When Ga4AsSb3 (Pmm2) is calculated with LDA, the cell volume per atom is 26.4 A^3/atom. We ran PBEsol on Au$_2$GeO$_3$ (Cc) and found that its cell volume per atom is 15.0 A^3/atom. We ran r2SCAN on α-germanium nitride and found that its cell volume per atom is 12.4 A^3/atom. When Li2O (Fm-3m) is calculated with PBEsol+D3(BJ), the cell volume per atom is 7.8 A^3/atom. As measured, Li2O (Fm-3m) has a volume of 8.23 Å³/atom (diffraction).